DFT results

Compound; Space group; Case; Functional; Average volume per atom [Å³ per atom]; experimental value
InGa2Al3P6; P3m1; -; r2SCAN; 21; -
BeCd5S4Te2; P3m1; -; PET-MAD-S 1.6 (machine-learned potential); 26; -
silicon; P42/mnm; -; Tersoff (force field); 23; Si (Fd-3m): volume = 20.02 Å³/atom (298 K, diffraction)
Co3NiCu2; P4mm; -0.5% biaxial strain in the (001) plane; PBEsol; 11; -
inverse Heusler Fe2CoGe; -; +2% biaxial strain in the (110) plane; PBEsol; 11; -
TiCo6Pt5; Cmmm; -; EAM (force field); 13; -
Sr4MgZn3; P4/mmm; -; PET-OMAD-S (machine-learned potential); 30; -
TiNbAlC; P-3m1; -; r2SCAN; 14; -
Mo2Se3Te; P-6m2; -; rev-vdW-DF2; 22; -
C8H6N2O2Te4; P-1; at 2 GPa; r²SCAN+D3(BJ); 13; -
γ-Cu9In4; -; at 5 GPa; PBEsol; 14; -
Mg2Cd5STe6; Cm; -1% uniaxial strain along [010]; PET-OMAD-S (machine-learned potential); 32; -